compound  space group  case  functional  atomic volume [Å^3/atom]  measured
MgCd2ZnS4  No. 156  -  GGA-PBEsol  22.8  -
Ca2Pt2Ga  No. 12  -  PET-OMat-S (machine-learned potential)  21.7  -
zinc-blende aluminum arsenide  -  -  r²SCAN  22.9  volume 22.67 Å³/atom (diffraction)
AgAuIn2  No. 123  under 10 GPa pressure  r²SCAN  18.7  -
Ga4In2N4SbP  Cm  -  r²SCAN  16.0  -
Sr4ZnIn  No. 123  under uniaxial strain of -1.2% in the [001] direction  GGA-PBEsol  36.7  -
Cs2PtF4Cl2  No. 139  -  GGA-PBEsol  22.8  -
CdZn3SeTe3  No. 160  -  Stillinger-Weber (force field)  28.2  -
MgScNO  No. 123  under 5 GPa pressure  WC  10.3  -
PdAg5  Cmmm  +0.8% biaxial strain in the (100) plane  r²SCAN  16.9  -
Pt5GaP  No. 123  under uniaxial strain of -1.5% in the [110] direction  HSE  14.9  -
In5PSb4  R3m  +3% biaxial strain in the (0001) plane  HSE  34.6  -
Pt2B  No. 58  -  GGA-PBEsol  12.9  -
zinc-blende cadmium selenide  No. 216  -  LDA  27.0  CdSe (P63mc): volume 28.05 Å³/atom (diffraction)
orthorhombic OsB2  Pmmn  at 1.5 GPa  HSE  9.0  OsB2 (Pmmn) at ambient pressure: volume 9.18 Å³/atom (diffraction)
Ga6P2AsSb3  No. 156  -  AM05  24.8  -
Pb2CdS3  No. 71  +1.5% (001) biaxial strain  PET-MAD-S 1.6 (machine-learned potential)  25.0  -
MoPt4  I4/m  -  optB86b-vdW  15.3  -
CaWO4  I41/a  +1.5% uniaxial strain along [001]  SevenNet-l3i5 (machine-learned potential)  13.7  unstrained CaWO4 (I41/a): volume 13.03 Å³/atom (diffraction)
Hf2InC MAX phase  P63/mmc  -  SOGGA  17.1  -
LiLuPdSn  F-43m  -  SG4  17.8  -
Ga4NPAs2  No. 115  -  GGA-PBEsol  18.7  -
Ca2VO3  No. 12  -  HSEsol  11.9  -
scheelite-type calcium molybdate  -  -  GGA-PBEsol  12.8  volume 12.99 Å³/atom (298 K, diffraction)